formula	symmetry	system	lab value	theory	remark	result
Cd5SSeTe3	R3m	+1.6% uniaxial strain along [0001]	-	DFT (LDA)	-	ΔE vs. the undeformed cell 1.412 meV per atom; uniaxial stress σ (positive in tension) 0.940 GPa
MnFe2Ge3	Cmmm	-	-	vdW-DF-cx	doubtful: it includes the strain energy of another functional's geometry	formation enthalpy -0.18 eV/atom
SrYGa$_{4}$ intermetallic	F$\bar{4}$3m, No. 216	-	-	vdW-DF2	-	formation enthalpy -0.32 eV/atom
Al$_{2}$AsSb	Pmn2$_{1}$, No. 31	-	-	PET-MAD-S 1.6 (machine-learned potential)	-	Hill-averaged shear modulus G$_{H}$ 33.32 GPa; Hill Young's modulus E$_{H}$ 83.84 GPa; ν (Hill average) 0.258; empirically predicted hardness H$_{V}$ 5.032 GPa; longitudinal sound velocity v$_{l}$ (polycrystalline) 5.059 km s⁻¹; speed of sound (shear waves, polycrystal) 2.889 km s⁻¹
NiInGe (nickel indium germanide)	F$\bar{4}$3m, No. 216	-	-	WC	-	DOS near E$_{F}$ (about ±0.2 eV) 0.345 states/eV per atom; mean carrier speed at the Fermi energy 8.998 10⁵ m/s
SnPbGe$_{2}$Te$_{6}$	P312, No. 149	+1% biaxial strain in the (0001) plane	-	DFT (LDA)	without LO-TO splitting	highest phonon wavenumber at q = 0 (without LO–TO splitting) 270 1/cm
Zr2NbVN4	P3m1	-	-	DFT-PBEsol	without LO-TO splitting	highest phonon wavenumber at q = 0 (without LO–TO splitting) 661 1/cm
Ta2NbV3AsP5	Cm	-	-	vdW-DF3-opt2	doubtful: it includes the strain energy of another functional's geometry	ΔE$_{mix}$ vs. Cm Ta$_{2}$Nb$_{4}$AsP$_{5}$ and Cm Ta$_{2}$V$_{4}$AsP$_{5}$ 3.041 meV per atom
SiGe5P8	Cc	-	-	DFT (r2SCAN)	-	formation enthalpy 0.12 eV/atom
chalcopyrite silver aluminium selenide	-	at 0.5 GPa	AgAlSe2 (I-42d) at ambient pressure: volume 23.83 Å³/atom (diffraction)	MACE-MPA-0 (machine-learned potential)	-	volume 25.1 Å³ per atom
Ba$_{2}$ZrTiN$_{4}$ (barium zirconium titanium nitride)	P4mm, No. 99	-1.2% biaxial strain in the (001) plane	-	DFT-PBEsol	-	ΔE vs. the undeformed cell 3.335 meV per atom; avg. in-plane stress (+ = tension) -2.607 GPa
Ba$_{2}$CdH$_{6}$ (barium cadmium hydride)	P$\bar{3}$m1, No. 164	-	-	DFT-PBEsol	-	calculated VBM–CBM gap 1.20 eV
Ba$_{2}$HFCl$_{2}$	P$\bar{4}$m2, No. 115	-	-	vdW-DF2	-	calculated minimum direct band gap 4.066 eV
MoW$_{3}$ intermetallic	Immm, No. 71	-1% biaxial strain in the (010) plane	-	hybrid DFT (HSE06)	-	volume 15.5 Å³ per atom
Rh$_{8}$CoNi intermetallic	P2/m, No. 10	-	-	DFT (r2SCAN)	-	magnetization M 0.38 Bohr magnetons per atom
SrRu$_{2}$GeAs	I4mm, No. 107	+2% biaxial strain in the (001) plane	-	v2-sregTM	-	calculated VBM–CBM gap 0.00 eV
In$_{2}$Hf$_{2}$O$_{7}$ (indium hafnium oxide)	C2/m, No. 12	-	-	HSE06+BSE	-	BSE refractive index at 589 nm 2.063
Mg$_{4}$PtAu$_{3}$Sb$_{4}$ (magnesium platinum gold antimonide)	P$\bar{4}$3m, No. 215	-	-	PET-OMAD-S (machine-learned potential)	-	volume 21.8 Å³ per atom
RuRhP (ruthenium rhodium phosphide)	F$\bar{4}$3m, No. 216	-	-	SevenNet-l3i5 (machine-learned potential)	-	lowest zone-centre optic mode frequency (negative when imaginary) 170.9 1/cm
Si$_{3}$Ge$_{7}$	R3m, No. 160	+1% biaxial strain in the (0001) plane	-	PET-OMat-S (machine-learned potential)	-	volume 23.1 Å³ per atom
CdHgTe$_{2}$ (cadmium mercury telluride)	Pmn2$_{1}$, No. 31	-	-	r2SCANh	-	calculated VBM–CBM gap 0.84 eV
ThCr2Si2-type LaCo$_{2}$P$_{2}$	-	at 2 GPa	-	DFT (r2SCAN)	-	lowest zone-centre optic mode frequency (negative when imaginary) 122.4 1/cm
LiO	P42/mnm	+0.8% uniaxial strain along [100]	unstrained LiO (P63/mmc): highest zone-centre phonon 790 cm⁻¹ (powder, Raman)	DFT (r2SCAN)	without LO-TO splitting	highest phonon wavenumber at q = 0 (without LO–TO splitting) 875 1/cm
Rh2O3(II)-type indium(III) oxide	-	+4.5% biaxial strain in the (001) plane, other dimensions held	unstrained In2O3 (cubic, Ia-3): band gap 2.8 eV (direct)	hybrid DFT (HSE06)	-	calculated minimum direct band gap 1.913 eV
W6AlSi	Pm-3	-	-	DFT-PBEsol	-	volume 14.9 Å³ per atom
InAl$_{3}$N$_{3}$Sb	Pm, No. 6	-	-	DFT (r2SCAN)	-	formation enthalpy -0.62 eV/atom
TaCoGe (tantalum cobalt germanide)	P4/nmm, No. 129	-	-	MACE-MPA-0 (machine-learned potential)	without LO-TO splitting	highest phonon wavenumber at q = 0 (without LO–TO splitting) 286 1/cm
SrCa$_{2}$P$_{2}$ (strontium calcium phosphide)	P$\bar{3}$m1, No. 164	-	-	DFT-PBEsol	-	volume 27.7 Å³ per atom
CrRh$_{4}$CuGa$_{2}$ intermetallic	P4/mmm, No. 123	at 2.5 GPa	-	hybrid DFT (HSE06)	-	magnetization M 0.00 Bohr magnetons per atom
VB3	R-3m	-	-	DFT (LDA)	-	volume 8.1 Å³ per atom
Ag$_{2}$Cu$_{3}$ intermetallic	C2/m, No. 12	-	-	DFT (LDA)	-	DOS near E$_{F}$ (about ±0.4 eV) 0.277 states/eV per atom
ZrNb$_{3}$S$_{8}$ (zirconium niobium sulfide)	P$\bar{3}$m1, No. 164	-	-	BEEF-vdW	-	lowest zone-centre optic mode frequency (negative when imaginary) 91.40 1/cm